Simulation summary

| compound | symmetry | case | experimental value | method | remark | result |
|---|---|---|---|---|---|---|
| Ga2Al2As3Sb | Cmm2 | - | - | hybrid DFT (HSE06) | - | calculated lowest direct bandgap 1.147 eV |
| RbCu3O2 | P-3m1 | - | - | MACE-MPA-0 (machine-learned potential) | - | heat of formation -0.81 eV per atom |
| InCdF$_2$Cl | P4mm | - | - | rVV10 | - | cell length a 4.257 angstrom; c lattice constant 6.259 angstrom; mass density 4.403 g/cc; average nearest-neighbor distance ⟨d$_{NN}$⟩ 2.393 angstrom; mean bond length at the In site for 4-fold coordination 2.715 angstrom |
| MgZnCd$_5$Te$_7$ | Cm | 2 GPa | - | hybrid DFT (HSE06) | - | longest Cd–X distance (X = first-shell neighbor) 2.802 angstrom; volume change -4.417 % |
| InGa$_3$P$_4$ | P3m1 | - | - | hybrid DFT (HSE06) | - | calculated VBM–CBM gap 1.67 eV |
| TaTiCN | P-6m2 | - | - | PBEsol+SOC | - | near-Fermi-level density of states (DOS, window half-width ≈ 0.2 eV) 0.673 states/eV per atom; maximum atom-resolved spin moment 0.382 μ_B; maximum on-site orbital magnetic moment (absolute value) 0.006 μ_B |
| YAuP$_2$ | I-4m2 | lattice fixed to that of YNiP$_2$ | - | r2SCAN+rVV10 | - | near-Fermi-level density of states (DOS, window half-width ≈ 0.2 eV) 0.184 states/eV per atom; mean magnitude of the group velocity on the Fermi surface 6.566 10⁵ m/s |
| Zn3STeSe | Cc | - | - | DFT (LDA) | doubtful: it includes the strain energy of another functional's geometry | heat of formation -0.65 eV per atom |
| Sr2Pb4Sb3As | Cm | - | - | PET-OMAD-S (machine-learned potential) | - | incompressibility 33 GPa |
| AgHgBiF$_6$ | P3 | - | - | DFT (PBEsol) | - | incompressibility 96 GPa |
| copper(I) arsenide | P6$_3$22 | - | Cu3As (phase not stated): formation enthalpy = -2.8 kcal/mol (298 K) | DFT (PBEsol) | - | heat of formation 0.21 eV per atom |
| Fr4BiAsSb4 | Fmm2 | - | - | DFT (PBEsol) | - | heat of formation -0.29 eV per atom |
| SrMgS2 | P4/mmm | - | - | PET-OMAD-S (machine-learned potential) | - | lowest optical phonon frequency at Γ (imaginary shown as negative) -81.06 cm-1 |
| SrO$_3$ | Aea2 | - | - | DFT (r2SCAN) | - | static ε$_r$ 9.0 |
| beta-Sn | I41/amd | -0.8% biaxial strain in the (100) plane | unstrained Sn (I41/amd): volume = 27.06 Å³/atom (298 K, diffraction) | DFT (LDA) | - | atomic volume 25.8 Å³ per atom |
| Cu3InC | Pm-3m | - | - | hybrid DFT (HSE06) | - | incompressibility 121 GPa |